Experiment gives MnO2 (P42/mnm) a band gap of 0.26 eV (powder). Within vdW-DF2, MnO₂ [Fd3̄m, No. 227] (remark: not the ground state) is found to have a calculated band gap of 0.27 eV.